Computed values

ScAl3N4 (space group Cm); r2SCAN+rVV10; density 3.34 g/cm³; energy above competing phases 164 meV/atom; cohesive energy 5.99 eV/atom
Sc<sub>3</sub>N<sub>2</sub>H<sub>3</sub> (space group No. 166); hybrid DFT (HSE06); computed band gap 0.0 eV
Hf<sub>2</sub>BP(10-10) slab (space group No. 194); DFT (r2SCAN); work function 4.7 eV
Be8Se9 (space group C2); hybrid DFT (HSE06); computed band gap 2.1 eV
LiNi6I12Br (space group R-3), (02-21) surface; r2SCAN+rVV10; adsorption energy of CO by the try's functional -1.00 eV; length of the adsorbed CO's bond 1.132 Å
tantalum oxide Ta<sub>2</sub>O<sub>5</sub> (space group No. 65); r2SCAN+rVV10; bulk modulus 87 GPa
bismuth cadmium oxide Bi<sub>2</sub>CdO<sub>4</sub> (space group No. 14); hybrid DFT (HSE06); computed least direct gap 3.72 eV
Ca2PdO3 (space group Immm), (001) surface; DFT (r2SCAN); ionization potential 3.4 eV
copper iron tin sulfide Cu<sub>6</sub>Fe<sub>2</sub>SnS<sub>8</sub> (space group No. 115); DFT (r2SCAN); volume 18 Å³ per atom [experiment: volume = 18.22 Å³/atom (diffraction)]
Co2O(PO4) (space group I41/amd); DFT (r2SCAN); energy of formation -1.8 eV per atom
orthorhombic InS; r2SCAN+rVV10; density 5.15 g/cm³; energy above competing phases -35 meV/atom; cohesive energy 3.57 eV/atom [experiment: density = 5.2 g/cm³ (orthorhombic, 298 K)]
BeSiP<sub>2</sub> (space group No. 65); DFT (r2SCAN); density 2.35 g/cm³; energy above competing phases 97 meV/atom; cohesive energy 4.17 eV/atom
Zr<sub>2</sub>Ge<sub>2</sub>SbTe(1 1 2) slab (space group No. 129); DFT (r2SCAN); surface energy 1.0 J/m²
zirconium lead carbide Zr<sub>3</sub>Pb<sub>2</sub>C<sub>2</sub> (space group No. 164); DFT (r2SCAN); density 8.91 g/cm³; cohesive energy 6.12 eV/atom; states at Fermi level 0.337 per eV per atom
Ti<sub>3</sub>WSi<sub>4</sub>As<sub>4</sub> (space group No. 99); DFT (r2SCAN); shear modulus 103 GPa; Young's modulus 250 GPa
Gd3LuMgO13Si3 (space group P63); hybrid DFT (HSE06); volume 12 Å³ per atom
Li<sub>8</sub>TlBi<sub>2</sub>InO<sub>12</sub> (space group No. 3); G0W0 with spin-orbit coupling; computed band gap 2.2 eV
double perovskite Sr<sub>2</sub>InSbO<sub>6</sub>; hybrid DFT (HSE06); computed band gap 3.6 eV [experiment: band gap = 4.2 eV (powder, diffuse reflectance)]
Pb(CO<sub>3</sub>)<sub>2</sub> (space group No. 122); DFT (r2SCAN); energy of formation -1.2 eV per atom
NiAs-type CoSb(10-11) slab (space group No. 194); RPBE (remark: on (10−11), next to Co); energy of H2's fragments side by side in RPBE 0.29 eV
NaCu3Pd4O12 (space group Im-3); DFT (r2SCAN); volume 10 Å³ per atom
Zr-Sn compound ZrSn<sub>2</sub> (space group No. 63), (0 1 0)-oriented surface; DFT (r2SCAN); surface energy 1.0 J/m²
cesium nickel platinum germanide Cs<sub>2</sub>NiPt<sub>3</sub>Ge<sub>4</sub> (space group No. 21); DFT (r2SCAN); net moment 0.0 μB per atom
hafnium platinum tin germanide Hf<sub>2</sub>Pt<sub>2</sub>SnGe (space group No. 160); hybrid DFT (HSE06); computed least direct gap 1.99 eV; computed band gap with spin-orbit coupling 1.22 eV
lithium bismuth telluride Li<sub>6</sub>Bi<sub>7</sub>Te<sub>14</sub> (space group No. 10); r2SCAN+rVV10; volume 30 Å³ per atom
cadmium zinc tin nitride CdZn<sub>2</sub>Sn<sub>3</sub>N<sub>6</sub> (space group No. 7), (1 1 0)-oriented surface; r2SCAN+rVV10; surface energy 1.8 J/m²
GeNb<sub>2</sub>O<sub>7</sub> (space group No. 5); DFT (r2SCAN); shear modulus 69 GPa; Young's modulus 171 GPa
samarium dysprosium aluminum oxide SmDyAl<sub>2</sub>O<sub>6</sub> (space group No. 31); DFT (r2SCAN); volume 10 Å³ per atom
Fe-Co-Al compound Fe<sub>3</sub>CoAl<sub>4</sub> (space group No. 123), (1 0 1)-oriented surface; DFT (r2SCAN); surface energy 2.4 J/m²
Ba<sub>4</sub>Al<sub>6</sub>O<sub>12</sub>Te(1 0 0) slab (space group No. 217); DFT (r2SCAN); surface energy 1.4 J/m²
LiSr<sub>2</sub>Mg<sub>2</sub>AlN<sub>4</sub> (space group No. 1); DFT (r2SCAN); density 3.85 g/cm³; energy above competing phases 27 meV/atom; cohesive energy 4.11 eV/atom
calcium iron oxide Ca<sub>3</sub>FeO<sub>4</sub> (space group No. 8); DFT (r2SCAN) (remark: the magnetic order is undecided); largest atomic moment 3.47 μB; magnetisation 0.00 T